Computed values

compound	symmetry	case	observed	functional	remark	result
WMoTe4	Cm	sheet, 4 layers	-	PBE+D3(BJ)	-	cleavage energy 0.61 J/m²
GeSi9	R3m	Ga substituting for Si (site 5 of 9), 1 in 36	-	r2SCAN+rVV10	doubtful: it includes the strain energy of another functional's geometry	ΔE$_{sub}$ 0.70 eV
YGaAlN$_3$	P2$_1$	-	-	PBE	-	formation energy -1.09 eV/atom
Bi$_2$Sb$_2$SeTe$_5$	-	sheet	-	LDA	-	electron affinity χ 4.80 eV
CuSbS2	Pnma	-	a = 6.021, b = 3.802, c = 14.501 Å (orthorhombic chalcostibite, powder XRD, on the paper's own axes)	PBEsol	-	a 6.010 Å; lattice parameter b 3.768 Å; c-axis lattice parameter 14.14 Å
Nowotny–Juza LiZnN	-	-	formation enthalpy = -137 kJ/mol, or -0.475 eV/atom (powder, high-temperature oxide melt drop solution calorimetry)	PBE	-	formation energy -0.28 eV/atom
WMo$_3$Te$_8$	Pm	Sb dopant on a Te site (site 1 of 8), dopant: Sb, 12.5%	-	PBE+D3(BJ)	-	a 6.371 Å; lattice parameter b 3.461 Å; c-axis lattice parameter 13.04 Å; average nearest-neighbor distance at the 3-coordinate dopant site 2.814 Å; change in average atomic volume -1.105 %
PtCuAl4	Cmme	(110) surface, 8.9 Å film	-	PBEsol	-	calculated band gap 0.00 eV
AgHf$_2$Sb$_3$	P$\bar{4}$m2	Y dopant on a Hf site, sublattice concentration 1/8	-	PBEsol	-	mean density of states in a window of roughly ±0.4 eV centred on E$_F$ 0.481 states/eV per atom
PdSeS	Pca21	-	-	PBEsol	-	cell volume per atom 19.3 Å³/atom
HfZr$_3$N$_4$	P$\bar{6}$m2	-	-	PBEsol	-	mean density of states in a window of roughly ±0.2 eV centred on E$_F$ 0.281 states/eV per atom
La2Ti2O7	Cmc21	Fe substituting for Ti (site 2 of 2), 1 in 8	-	PBEsol	-	ΔE$_{sub}$ 6.18 eV
RuCoAl$_2$	Fm$\bar{3}$m	Cu dopant on a Ru site, sublattice concentration 1/8	-	PET-OMat-S (machine-learned potential)	-	ΔE$_{sub}$ 0.56 eV
LiAu$_2$	P$\bar{3}$m1	biaxially strained by +1.2% in the (0001) plane ({111} in cubic notation)	-	PBEsol	doubtful	mean density of states in a window of roughly ±0.4 eV centred on E$_F$ 0.228 states/eV per atom
C15 TaV2	Fd-3m	W substituting for Ta, 1 in 8	-	r2SCAN	-	a 7.083 Å; average nearest-neighbor distance at the 16-coordinate dopant site 2.956 Å; change in average atomic volume -0.779 %
TiSn$_3$O$_8$	P3m1	-	-	MS2	doubtful: it includes the strain energy of another functional's geometry	formation energy -1.70 eV/atom
(11$\bar{2}$0)-oriented GaAlN$_2$ surface	P3m1	film 7.9 angstroms in thickness	-	LDA	-	valence band maximum below the vacuum level 6.00 eV
KNaSbNbO6	F-43m	-	-	r2SCAN	doubtful: it includes the strain energy of another functional's geometry	formation energy -2.26 eV/atom
V3As2Se3	P-62m	-	-	PBEsol	not the ground state	a 7.016 Å; c-axis lattice parameter 3.194 Å
(110)-oriented BaFe$_2$S$_3$ surface	Cmcm	film 20.3 angstroms in thickness	-	PBE	doubtful	mean density of states in a window of roughly ±0.2 eV centred on E$_F$ 0.589 states/eV per atom
Mg$_2$CdZnO$_4$	Pm	Li dopant on a Zn site, -1% biaxial strain in the (001) plane (indexed on the ordered cell), 1 in 4	-	PBEsol	-	a 5.273 Å; lattice parameter b 3.291 Å; c-axis lattice parameter 5.874 Å; average nearest-neighbor distance at the 4-coordinate dopant site 2.041 Å; change in average atomic volume -0.129 %
wurtzite MgTe	-	-	band gap = 3.49 eV (β, wurtzite, direct)	r2SCAN	-	calculated largest spacing between adjacent energy levels near the Fermi level 3.157 eV; calculated HOMO-LUMO gap 3.157 eV
Ag$_2$TaNbO$_6$	R$\bar{3}$	neutral Nb-on-Ta antisite defect, pure-element reservoirs, 40-atom supercell	-	LDA	doubtful: it includes the strain energy of another functional's geometry	energy of formation 0.57 eV
In$_6$Ga$_2$Te$_3$Se$_5$	Pm	-	-	PBE0@PBE	-	calculated band gap 1.41 eV
ZrTiSi$_4$	Amm2	neutral Ti monovacancy, 30-site supercell	-	r2SCAN	-	mean radial displacement of the defect's first coordination shell (positive outward) -0.089 Å; largest displacement magnitude among host-lattice atoms 0.144 Å
Ca$_4$PSbO	I4mm	-	-	PBEsol	-	cell volume per atom 23.2 Å³/atom
SiGe	Cm	Ga dopant on a Si site (site 2 of 4), sublattice concentration 1/16	-	PET-OMat-S (machine-learned potential)	-	ΔE$_{sub}$ 0.13 eV
rhombohedral BiFeO3	R3c	Co substituting for Fe, 1 in 6	-	PBE	-	a 5.608 Å; c-axis lattice parameter 13.96 Å; average nearest-neighbor distance at the 6-coordinate dopant site 2.058 Å; change in average atomic volume -0.738 %
Ba$_3$ZrTiSnO$_9$	Amm2	-	-	rigid-ion Morse (force field)	-	VRH shear modulus G 94.43 GPa; Hill-averaged Young's modulus 237.8 GPa; highest Γ-point phonon frequency of the simulation cell 872.4 cm⁻¹
Fe$_2$Ni$_3$	C2/m	-	-	EAM (force field)	-	cell volume per atom 10.6 Å³/atom
PbGe2Si3C3Sn3	Cm	-	-	r2SCAN	-	cell volume per atom 19.9 Å³/atom
TiCrO$_4$	Cmmm	-	-	SevenNet-0 (machine-learned potential)	-	VRH shear modulus G 68.48 GPa; Hill-averaged Young's modulus 182.2 GPa